DFT results

PBEsol gives NaAuO2 (Cmcm) a volume of 14.9 Å³ per atom. HSE06 predicts that ZrTiPd (P4/nmm) has a volume of 17.9 Å³ per atom. HSE06 predicts that powellite (calcium molybdenum oxide) (uniaxial [110] strain of +3%) has a theoretical smallest direct gap of 5.017 eV, an energy relative to the unstrained cell of 3.384 meV/atom and a uniaxial stress, positive in tension of 2.607 GPa. In the lab, unstrained CaMoO4 (I41/a) shows a band gap of 3.87 eV (powder, optical band gap). Stillinger-Weber (force field) predicts that Cd3ZnS2Se2 (R3m) (remark: without LO-TO splitting) has a highest zone-center phonon frequency of 419 cm⁻¹.